Calculated properties

Q: What does optB88-vdW give for the rhombohedral CdSnPAs(112̄0) surface [R3m] (8.5 Å film)?
A: The specific surface energy is 0.51 J m-2.

Task: estimate the GGA-PBEsol result for a slab model of the (100) surface of PdNiInSb (about 7 Å thick (on the ordered crystal's own axes), with Ga for the outermost In).
Answer: vacuum work function 4.61 eV

Q: What does HSE06@PBE give for the (010) surface of PbZnS2 [Cm] (3.7 Å film)?
A: The CBM depth below vacuum is 2.70 eV.

Task: estimate the Stillinger-Weber (force field) result for the (110) surface of tiemannite (HgSe) (10.9 Å film).
Answer: specific surface energy 0.53 J m-2

Q: What does WC give for the cubic RhAl₃(111) surface [Pm3̄m] (8.9 Å film)?
A: The vacuum work function is 4.42 eV.

Task: estimate the GGA-PBEsol result for the (100) surface of MnP [Pnma] (5.1 Å film).
Answer: specific surface energy 2.83 J m-2

Q: What does GGA-PBE give for neutral Zr on the Ti site (ZrTi) in rhombohedral ordered Zr₀.₅Ti₀.₅N [R3̄m] (28-atom cell)?
A: The average displacement of first-nearest-neighbor atoms away from the defect site is 0.053 Å and the largest atomic shift in the host crystal is 0.053 Å.

Q: What does GGA-PBE give for TaNbC2 [P4/mmm]?
A: The bulk modulus K is 313 GPa.

Task: estimate the HSE result for the (10-10) surface of wurtzite ZnO [P63mc] (11.2 Å film).
Answer: theoretical electronic band gap 2.49 eV
Measurements on bulk ZnO (P63mc) find a band gap of 3.4 eV (298 K).

Task: estimate the HSE06@PBE result for the trigonal GeSi₂(112̄0) surface [P3m1] (5.9 Å film, hydrogen-capped).
Answer: E_vac − E_VBM 5.16 eV

Task: estimate the PBE+D3(BJ) result for the (11-20) surface of In3PAs2 [P3m1] (8.6 Å film).
Answer: theoretical electronic band gap 1.01 eV
In experiments on bulk In3PAs2 (alloy, F-43m), the band gap is 0.7 eV (0 K, transmission edge and photoluminescence).

Task: estimate the SCAN result for a neutral N vacancy (VN) (site 3 of 4) in monoclinic GeSi₂N₄ [P2₁/m] (28-atom cell, from the pure elements) (remark: doubtful: it includes the strain energy of another functional's geometry).
Answer: ΔEf 5.05 eV

Task: estimate the PW91 result for orthorhombic GeSc₂Te₃S [Imm2] (remark: doubtful: it includes the strain energy of another functional's geometry).
Answer: excess enthalpy over a mechanical mixture of I4̄m2 GeSc₂Te₄ and I4̄m2 GeSc₂S₄ 60.58 meV/atom

Q: What does HSE06@PBE give for Hg substituting for Na in rock-salt NaF [Fm-3m] (1 in 16)?
A: The theoretical ε(lowest unoccupied) − ε(highest occupied) is 1.128 eV, the M_tot per cell is 1 Bohr magnetons and the highest spin moment of any atom is 0.353 Bohr magnetons.

Task: estimate the GGA-PBE result for tetragonal HfZrTi₂O₈ [I4̄m2].
Answer: ρ 5.487 g/cm³, average nearest-neighbour interatomic distance 1.862 Å, a-axis length 6.823 Å, c-axis length 6.416 Å and mean nearest-neighbour (NN) distance of titanium for a coordination number of 4 1.811 Å

Q: What does r²SCAN give for a neutral Sn vacancy (VSn) in orthorhombic ordered Sn₀.₂₅Si₀.₇₅ [Pmn2₁] (32-atom cell)?
A: The highest spin moment of any atom is 0.203 Bohr magnetons.